Computed values

Ge2O6Sn [No. 5]; PBE; mean distance from Sn to its 4 nearest neighbours 1.967 Å; mean distance from Ge to its 4 nearest neighbours 1.772 Å
ordered In0.25Al0.25Ga0.5P (010) [No. 8], 9.9 Å film; PBEsol; calculated band gap 1.47 eV
CsCl-type RuZr (110), 11.4 Å film; PBEsol; surface energy 2.33 J/m2
V2B3 [Cmcm], (001) surface, 6.0 Å film; PBE; surface energy 3.68 J/m2
ordered Zn2.5Cd0.5WN4 [No. 1]; r2SCAN; mean distance from Cd to its 4 nearest neighbours 2.233 Å
TiMoS3Se [P3m1], neutral H interstitial, 24-atom cell, from the pure elements; r2SCAN+D3(BJ); defect formation energy 0.18 eV
Al3AsP2 [No. 44]; PBEsol; calculated band gap 1.34 eV
Sb2Se3 [Pnma], sheet, 1 layer; LDA (remark: doubtful); mean electron mass 0.14 m_e
galena (lead monosulfide) [No. 225], (001) face, 15.0 Å film; HSE06; ionization energy 4.78 eV; vs experiment: PbS (Fm-3m): ionisation energy 5 eV (photoemission threshold)
1T-SnSe2 [P-3m1], sheet, 2 layers; PBE+D3(BJ); mean electron mass 0.31 m_e
ordered CoGe0.25Si0.75 [No. 146], neutral V_Si, 32-atom cell; r2SCAN; mean outward shift of the defect site's first shell of neighbours -0.015 Å; largest shift of a host atom 0.115 Å
AsInMo6 [No. 200], neutral O_i, 32-atom cell, from the pure elements; r2SCAN; defect formation energy 0.94 eV
ordered PbS0.6Se0.4 (11-20) [No. 166], 6.3 Å film; LDA; work function 4.51 eV
C15 Co2Ti, neutral Ti_Co, 24-atom cell; WC; density of states within about 0.4 eV of the Fermi level 1.328 states/eV per atom
S2Se2Sn3Te2, 2D form; PBEsol; mean distance to the nearest neighbour 2.677 Å; height between the outermost atoms 3.635 Å; lattice constant a 6.646 Å; lattice constant b 11.51 Å; mean distance from Se to its 3 nearest neighbours 2.706 Å; mean distance from Te to its 3 nearest neighbours 2.903 Å
Ga2AlPAs2 [I-4m2], (100) surface, 5.9 Å film; r2SCAN; ionization energy 5.47 eV
In2CO [P-6m2], (11-20) surface, 5.8 Å film; LDA (remark: doubtful); density of states within about 0.2 eV of the Fermi level 0.102 states/eV per atom
tin(IV) oxide [No. 137], neutral F_i, 24-atom cell; PBE; largest shift of a host atom 0.324 Å
CrSnTe3, 2D form; PW91; electron affinity 4.72 eV
ordered Zr0.5Ti0.5Si2 (010) [No. 38], 3.6 Å film; PBEsol; work function 4.40 eV
HfZrO4 [P-421m], (001) surface, 19.3 Å film; HSE06@PBE; calculated band gap 5.43 eV
hexagonal close-packed aluminium; PBEsol; volume 16.3 Å³/atom; vs experiment: Al (Fm-3m): volume 16.60 Å³/atom (diffraction)
AsGaIn2P2 (010) [No. 44], 8.3 Å film; HSE06+D3(BJ); calculated smallest direct gap 1.671 eV
ruthenia (001) [No. 136], 4.6 Å film; PBE; density of states within about 0.2 eV of the Fermi level 0.646 states/eV per atom
SnSSe [Cm], sheet, 2 layers; HSE06@PBE (remark: doubtful); ionization energy 6.63 eV
As2CCa3V [No. 187], Ta_V, 1 in 4; PW91; density of states within about 0.4 eV of the Fermi level 0.700 states/eV per atom; spin polarisation near the Fermi level 7.06 %; net spin moment of the cell 6.368 μB; largest spin moment on one atom 1.699 μB
Ba5BiGaO2Sr [No. 25]; r2SCAN; mean distance from Sr to its 2 nearest neighbours 2.666 Å
AlGe3Si4Ti4 [No. 5]; SCAN (remark: doubtful: it includes the strain energy of another functional's geometry); energy of formation -0.47 eV/atom
CeSn3 (111) [No. 221], 10.9 Å film; PBE; work function 3.77 eV
MnP-type PdSi [Pnma]; PBEsol; lattice constant a 5.549 Å; lattice constant b 3.451 Å; lattice constant c 6.080 Å; density 7.671 g/cm³; mean distance to the nearest neighbour 2.431 Å; shortest distance between two atoms 2.431 Å; vs experiment: a = 5.65, b = 3.4, c = 6.15 Å (powder, X-ray diffraction, on the paper's own axes), density 7.69 g/cm³
1T-niobium(IV) selenide; PBE+D3(BJ); density of states within about 0.2 eV of the Fermi level 0.545 states/eV per atom; mean Fermi velocity 5.167 10⁵ m/s
ordered Sn0.75Ge0.25Se2 [No. 164], 2D form, 1 layer; HSE03; ionization energy 6.27 eV